crystal & space group & system & theory & remark & result & experiment \\
\hline
paramontroseite VO$_2$ & - & - & rMS-RPBEl & - & electronic density of states near the Fermi level (within about 0.4 eV) 0.398 states/eV per atom; spin polarization ratio near the Fermi energy 99.90 %; largest atomic spin magnetic moment 1.101 μ_B & - \\
wurtzite-stannite Cu$_2$CdSiS$_4$ & - & gadolinium at the cadmium position ($\mathrm{Gd_{Cd}}$), 1 out of 4 & PBEsol & - & lattice constant a 7.760 Å; b-axis lattice constant 6.331 Å; length of lattice vector c 6.143 Å; average distance from the dopant site to its 4 nearest neighbors 2.710 Å; volume change per atom 1.122 % & - \\
Ti$_2$Ni$_2$Cu$_2$InAl & #115 & neutral copper-on-titanium antisite ($\mathrm{Cu_{Ti}}$) (14-fold site), simulation box of 32 atoms & SG4 & - & electronic density of states near the Fermi level (within about 0.4 eV) 0.529 states/eV per atom & - \\
La$_3$N$_2$S & #164 & - & AM05 & - & electronic density of states near the Fermi level (within about 0.4 eV) 0.269 states/eV per atom & - \\
InAlSb2 & R3m & - & PET-OMat-S+D3(BJ) (machine-learned potential) & - & atomic volume 32.0 Å^3/atom & - \\
Ag5Al2 & P-1 & In substituting for Al, 1 in 8 & r2SCAN & - & ΔE$_{sub}$ 0.13 eV & - \\
Co$_3$PdNi$_2$(11$\bar{2}$0) & #156 & d$_{slab}$ = 7.6 Å & r2SCAN & - & mean distance to the closest neighbouring atom 2.375 Å; height difference between the highest and lowest nuclei in the film 7.029 Å; shortest interatomic distance 2.298 Å & - \\
CdZn$_3$Se$_4$ & #25 & - & LDA & - & calculated widest band gap in the vicinity of the Fermi level 0.735 eV; calculated gap between the highest occupied and lowest unoccupied levels 0.735 eV & CdZn3Se4 (alloy, F-43m): band gap = 2.46 eV (film, 15 K, photoluminescence) \\
ordered RbTe$_{0.5}$Se$_{0.5}$S$_{2}$ & P1 & - & MACE-MPA-0 (machine-learned potential) & - & K$_0$ 8 GPa & - \\
MgPd$_6$Zn$_5$ & #65 & - & PBEsol & - & K$_0$ 155 GPa & - \\
Ag2H2F5 & Immm & (100) surface, 7.1 Å film & r2SCAN & - & height difference between the highest and lowest nuclei in the film 5.458 Å; shortest interatomic distance 0.988 Å & - \\
TiTcCoSn(110) & #216 & d$_{slab}$ = 6.5 Å & AM05 & doubtful: it includes the strain energy of another functional's geometry & E$_{surf}$ 2.24 J/m2 & - \\